{"compound": "V5Rh6Ni", "space_group": "Immm", "system": "-2% uniaxial strain along [100]", "method": "r²SCAN", "lattice parameter a [Å]": 3.779, "cell length b [Å]": 7.207, "c [Å]": 11.55, "theoretical density [g cm⁻³]": 9.831, "average nearest-neighbor distance ⟨d_NN⟩ [Å]": 2.577, "minimum first-shell distance around Ni [Å]": 2.571}
{"compound": "Ga3Al5PAs7", "space_group": "Pm", "system": "+0.8% uniaxial strain along [001]", "method": "GFN1-xTB (tight binding)", "volume [Å3/atom]": 22.4}
{"compound": "Pt2NiAgCo8", "space_group": "P2/m", "system": "+2% uniaxial strain along [010], other dimensions held", "method": "HSE", "magnetic moment [μ_B/atom]": 1.49}
{"compound": "Ba2Cr4As4N", "space_group": "Pmmm", "system": "no spin", "method": "SCAN+rVV10", "remark": "doubtful: it includes the strain energy of another functional's geometry", "E − E(FM start) [meV per Cr atom]": 661.5}
{"compound": "C28H24N2O4S4", "space_group": "P-1", "system": "at 0.5 GPa", "method": "r²SCAN+D3(BJ)", "volume [Å3/atom]": 9.7, "lab value": "C28H24N2O4S4 (P-1) at ambient pressure: volume = 10.78 Å³/atom (296 K, diffraction)"}
{"compound": "NaInCr2O8", "space_group": "C2/m", "method": "r²SCAN", "conduction-band effective mass [m_e]": 2.32}
{"compound": "cubic perovskite BaNbO3", "space_group": "Pm-3m", "method": "DFT-LDA", "volume [Å3/atom]": 13.1, "lab value": "volume = 13.18 Å³/atom (diffraction)"}
{"compound": "WTaPd4", "space_group": "P4/mmm", "method": "SG4", "near-Fermi-level density of states (DOS, window half-width ≈ 0.2 eV) [states/eV per atom]": 0.734, "shear modulus (VRH average) [GPa]": 87.34, "Young's modulus E in the Hill approximation [GPa]": 231.9, "C11 [GPa]": 373.2, "C12 [GPa]": 100.7, "C13 [GPa]": 190.7}